Simulation summary

1. SrPtBi2 (Cmmm): DFT (r2SCAN) elastic Debye temperature 142.6 K; vs lab value: SrPtBi2 (orthorhombic LuNiSn2-type, Pnma): Debye temperature = 173 K (ceramic, calorimetric, low-temperature heat capacity)